Calculated properties

When BaSr₂AlO (P4/mmm, No. 123) (lattice fixed to that of BaSr₂InO) is calculated with PBEsol, the density of electronic states g(E) within roughly 0.2 eV on either side of the Fermi level is 0.837 states/eV per atom, the unscreened plasma energy averaged over polarisation directions is 2.771 eV, the intraband plasma frequency ω_p (E ∥ ab) is 2.889 eV, the ħω_p,c is 2.519 eV, the direction-averaged ρλ is 21.43 10⁻¹⁶ Ω m² and the ab-plane ρ × λ is 19.41 10⁻¹⁶ Ω m².

We ran r2SCAN on Pt₂CoNi (C2/m, No. 12) and found that its heat of formation is -0.1 eV atom⁻¹.

We ran PBEsol on AsCrF₆ (R-3, No. 148) and found that its bulk modulus B is 22 GPa.

When Ba2SnO4 (I4/mmm) at ambient pressure is measured, the volume is 16.17 Å³/atom (diffraction). We ran MACE-MPA-0 (machine-learned potential) on Ba₂SnO₄ (P2₁/m, No. 11) (at a pressure of 4 GPa) and found that its V/N is 19 Å³ per atom.

When Sr₂SiGeN₄ (I-4, No. 82) is calculated with PBEsol, the orientationally averaged effective hole mass (harmonic average) is 1.292 m_0, the G_VRH is 65.96 GPa, the Young's modulus E in the Hill approximation is 168.6 GPa, the frequency of the highest optical mode at Γ in the computed cell is 833.2 cm-1, the mixing enthalpy with respect to I-42d SrGeN₂ and I-42d SrSiN₂ is 4.188 meV per atom and the Poisson's ratio ν_H in the Hill approximation is 0.278.

We ran r2SCAN on zincite (ZnO) (-1% biaxial strain parallel to (10-10)) and found that its min. optical phonon freq. at Γ (imag. as negative) is 90.28 cm-1.

We ran PBEsol on CaAu₃SnGe (P-6m2, No. 187) and found that its density of electronic states g(E) within roughly 0.2 eV on either side of the Fermi level is 0.453 states/eV per atom, its elastic modulus C11 is 76.38 GPa, its elastic modulus C12 is 84.25 GPa, its elastic modulus C13 is 76.24 GPa, its elastic modulus C33 is 151.7 GPa and its elastic modulus C44 is 2.78 GPa.

We ran PET-OMat-S (machine-learned potential) on Ir₂CuAgAl₄ (C222, No. 21) and found that its G_VRH is 87.84 GPa, its Young's modulus E in the Hill approximation is 224.6 GPa, its Poisson's ratio ν_H in the Hill approximation is 0.278, its isotropic aggregate V_P is 5.441 km/s, its polycrystalline transverse sound velocity is 3.015 km/s and its θ_D from elastic constants is 412.4 K.

We ran HSE06 on GaAl2NP2 (Imm2) (at 3 GPa) and found that its calculated smallest direct gap is 1.377 eV.

When Sc₂GaAlN₄ (I-4, No. 82) (+0.8% biaxial strain parallel to (001)) is calculated with r2SCAN, the calculated energy gap is 3.2 eV.

When BaMgAg₂Si (I-4m2, No. 119) (lattice fixed to that of BaMgAg₂Al) is calculated with r2SCAN (remark: without LO-TO splitting), the highest optical phonon frequency at Γ is 211 cm-1.

When Mg₄SiGeO₈ (F-43m, No. 216) is calculated with r2SCAN, the crystal density is 3.999 g/cm3, the mean distance to the closest neighbouring atom is 1.812 Å, the a-axis lattice constant is 8.150 Å, the average distance from Si to its 4 nearest neighbors is 1.675 Å and the average distance from Ge to its 4 nearest neighbors is 1.774 Å.

When Pt₄Sn (I4/m, No. 87) is calculated with LAK, the density of electronic states g(E) within roughly 0.2 eV on either side of the Fermi level is 0.735 states/eV per atom.

We ran r2SCAN on BaSr₃Al₈ (P3m1, No. 156) (lattice fixed to that of BaCa₃Al₈) and found that its phonon-limited basal-plane resistivity at room temperature is 24.14 micro-ohm cm, its c-axis electron-phonon resistivity at room temperature is 36.29 micro-ohm cm, its λ_ep is 0.413 and its electronic mean free path at room temperature is 7.043 nm.

In experiments on V2CuS4 (spinel, Fd-3m) at ambient pressure, the band gap is 0 eV (a metal, no gap). We ran PBEsol+DMFT on V₂CuS₄ (Imm2, No. 44) (at a pressure of 5 GPa) and found that its calculated energy gap is 0.0 eV.

We ran r2SCAN on Sr2SeS (P4/mmm) and found that its frequency of the highest optical mode at Γ in the computed cell is 188.3 cm-1 and its mixing enthalpy with respect to Fm-3m SrS and Fm-3m SrSe is 14.08 meV per atom.